Sc8Ge2N2Se3S (C2/m) by PET-OMAD-S (machine-learned potential) → incompressibility 100 GPa
rocksalt NpSe by PBEsol → incompressibility 90 GPa; vs observed: bulk modulus = 60 GPa
Ni2AgAuSe8 (C2/m) by PET-OMat-S (machine-learned potential) → incompressibility 30 GPa
Cs2KRbSe6 (Cm) by PET-OMAD-S (machine-learned potential) → incompressibility 15 GPa